First-principles data

We ran OFR2 on SnInTi₆ [Pmm2, No. 25] and found that its density of states within about 0.2 eV of the Fermi level is 1.008 states/eV per atom.
When SnHgAg₂Se₂Te₂ [C2, No. 5] is calculated with PET-OMat-S (machine-learned potential), the formation energy is -0.20 eV/atom.
We ran HSE06+D3(BJ) on Ag₂TeCl₆ [R3̄, No. 148] (-0.5% biaxial strain in the (11-20) plane) and found that its theoretical band gap is 3.46 eV.
When Hg₅Zn₃S₈ [Pm, No. 6] is calculated with HSE06, the volume is 23.6 Å³/atom.
When GaInP₂ [Pmm2, No. 25] is calculated with PBEsol, the volume is 18.4 Å³/atom.
We ran PBEsol on SnIn₂Au₂Sb [R3m, No. 160] and found that its bulk modulus is 76 GPa.
When AlInS₃ [Pm3̄m, No. 221] is calculated with PBEsol, the volume is 19.7 Å³/atom.
When Y₄Te₃S₄ [C2/m, No. 12] is calculated with PET-OMat-S (machine-learned potential), the formation energy is -1.73 eV/atom.
We ran PBEsol on 36H-SiC [P3m1, No. 156] (-0.5% biaxial strain in the (0001) plane) and found that its volume is 10.2 Å³/atom. When unstrained SiC (P3m1) is measured, the volume is 10.33 Å³/atom (diffraction).
We ran HSE06+D3(BJ) on Ti₂SiBiTe₂ [P4̄m2, No. 115] and found that its elastic constant C33 is 227.0 GPa, its elastic constant C44 is 52.49 GPa and its Poisson's ratio (Hill average) is 0.287.
When A15 IrCr₃ (at 10 GPa) is calculated with rMS-RPBEl, the volume is 11.8 Å³/atom. As measured, IrCr3 (Pm-3n) at ambient pressure has a volume of 12.71 Å³/atom (diffraction).
When FeCuBr₂I₂ [P1, No. 1] (+2% biaxial strain in the (010) plane, other dimensions held) is calculated with HSE06, the mean distance to the nearest neighbour is 2.454 Å, the shortest distance from Br to its first shell of neighbours is 2.364 Å and the longest distance from Br to its first shell of neighbours is 2.508 Å.